DFT results

trigonal Ca₅Nb₄O₁₅ (P3̄m1), (101̄3) surface plane
functional: r2SCAN+rVV10
γ_surf: 0.95 J/m²

Sr4PdCd3 (P4/mmm)
functional: r2SCAN+rVV10
mass density: 5.48 g/cc
E_hull (compound itself excluded from the hull): 38 meV/atom
cohesive energy: 2.39 eV per atom
DOS at the Fermi level: 0.61 per eV per atom

Ta4Nb2W3 (I4/mmm), (107) surface
functional: r2SCAN
γ_surf: 2.93 J/m²

orthorhombic LiSi₂N₃ (Cmc2₁)
functional: r2SCAN+rVV10
magnetization M: 0.00 Bohr magnetons per atom

orthorhombic Rb₂LiPO₄ (Cmc2₁)
functional: r2SCAN
formation energy: -2.46 eV per atom

trigonal Ba₄Nb₂O₉ (P321), (011̄1) surface plane
functional: HSE06, as a correction to r2SCAN
remark: from the mean of two faces 0.5 eV apart
ionization energy of the lowest-energy surface (HSE06): 5.92 eV
electron affinity (EA) from the HSE06 hybrid functional: 0.64 eV

cubic Ba₂Sr₂Au₃ (I2₁3)
functional: r2SCAN
formation energy: -0.70 eV per atom

monoclinic TiMo₇S₁₆ (Cm)
functional: r2SCAN+D4
formation energy: -1.02 eV per atom

Ti2Be2Ga (P4/mbm), (001) surface, slab: large
functional: BEEF-vdW, on RPBE's structures
BEEF-vdW hydrogen adsorption energy E_ads: -1.23 eV
BEEF-vdW-computed energy of adsorption for CO: -3.55 eV
difference in adsorption energies (H minus CO) at the BEEF-vdW level: 2.31 eV

hexagonal ZrTi₃ (P6₃/mmc), (213̄0) surface plane
functional: PBEsol
γ_surf: 2.05 J/m²

marcasite FeS₂ (Pnnm), (101) surface plane, NSP calculation
functional: r2SCAN
valence band maximum below the vacuum level: 4.95 eV

tetragonal TiPd₄In₃ (I4/mmm)
functional: r2SCAN
shear modulus G: 41 GPa
Young's modulus: 112 GPa

orthorhombic Y₂Cu₂Sn (Cmmm)
functional: r2SCAN
degree of current spin polarization (negative when minority-spin dominated): 0.00 %
lowest Drude plasma frequency in any crystal direction: 3.16 eV
largest principal plasma frequency: 5.66 eV
resistivity scaling figure of merit ρ0 × λ: 14.2 10⁻¹⁶ Ω m²
ρλ along the best axis: 9.0 10⁻¹⁶ Ω m²
ρλ figure of merit along the least favorable axis: 21.5 10⁻¹⁶ Ω m²

tetragonal Cu₃AsTe₄ (I4̄2m), (213) surface plane
functional: r2SCAN+rVV10
γ_surf: 0.48 J/m²

monoclinic YSb₃O₉ (P2₁/m)
functional: r2SCAN
V/N: 12.2 Å³ per atom

triclinic CuWO₄
functional: r2SCAN+U (on a learned potential's structures, which DFT didn't relax again where its forces were small, with any size correction from that potential's own relaxations)
O vacancy migration barrier along the lowest-energy path: 1.18 eV

Ca5Al2Si3O14 (C2/c), (31-1) surface
functional: r2SCAN
γ_surf: 1.29 J/m²

tetragonal KSr₂BiF₈ (I4/mmm)
functional: r2SCAN, Reuss's bound at 300 K
Reuss bulk modulus KR at 300 K (r2SCAN): 62.9 GPa

cubic Ti₆Ni₇Ga₁₆N (Fm3̄m)
functional: r2SCAN
V/N: 13.4 Å³ per atom

triclinic C₁₈F₁₆ (P1̄)
functional: HSE06
calculated smallest direct gap: 3.53 eV

orthorhombic ScCoSi (Pnma)
functional: PBEsol
mass density: 5.16 g/cc
E_hull (compound itself excluded from the hull): -67 meV/atom
DOS at the Fermi level: 0.50 per eV per atom

orthorhombic TaPd₂ (Immm)
functional: r2SCAN
B0: 224 GPa

orthorhombic Hf₃CN₂ (Immm)
functional: PBEsol
mass density: 13.62 g/cc
E_hull (compound itself excluded from the hull): -2 meV/atom
DOS at the Fermi level: 0.27 per eV per atom

tetragonal CrAl₃ (I4/mmm)
functional: r2SCAN
B0: 102 GPa

hcp Hf
functional: r2SCAN
magnetization M: 0.00 Bohr magnetons per atom

tetragonal CeB₄ (P4/mbm)
functional: r2SCAN+rVV10
V/N: 10.4 Å³ per atom
measured: volume 10.64 Å³/atom (diffraction)

Y2Ni12P7 (P-6), (0001) surface, no spin
functional: r2SCAN
γ_surf: 1.59 J/m²

Nb2V2C3 (C2/m), dilute Zr solute
functional: r2SCAN
solution energy of Zr: -0.88 eV
solution enthalpy ΔH_sol of Zr at the solid solubility limit: 0.18 eV
change in crystal volume on incorporating a single zirconium impurity: 2.8 Å^3

rhombohedral Sc₂In₂N (R3̄m)
functional: r2SCAN
shear modulus G: 40 GPa
Young's modulus: 105 GPa

hexagonal Lu₃InN₂ (P6₃/mmc)
functional: r2SCAN
B0: 121 GPa

monoclinic Mn₃Ga₄ (C2/m), (112̄) surface plane
functional: r2SCAN
remark: on (11−2), N next to Ga and Mn, H to Mn
r2SCAN activation energy for dissociation of adsorbed NH₃: 1.51 eV
dissociative adsorption barrier of gas-phase NH₃ (r2SCAN): 0.53 eV
E_ads(dissociated NH₃, adjacent fragments, r2SCAN): -0.37 eV
r²SCAN transition state energy for dissociative chemisorption of NH₃: 0.532 eV

chalcopyrite CuGaSe₂, (110) surface plane
functional: r2SCAN+rVV10
ionization potential (semilocal DFT): 5.09 eV
electron affinity (semilocal DFT): 4.36 eV
measured: CuGaSe2 (I-42d): electron affinity 4 eV